Simulation summary

Eu<sub>2</sub>SiO<sub>4</sub> (Fddd, #70) | DFT (r2SCAN) | largest site-resolved magnetic moment 6.71 μ_B | saturation magnetic polarisation J<sub>s</sub> 1.57 T | energy gain of the FM state over the most stable alternative spin configuration 5 meV per magnetic atom [expt.: Eu2SiO4 (P21/c): ordered moment 6.45 μB (for Eu, saturation magnetization per Eu ion); Eu2SiO4 (orthorhombic, Pnma): saturation moment per atom 1.71 μB (powder, 0 K)]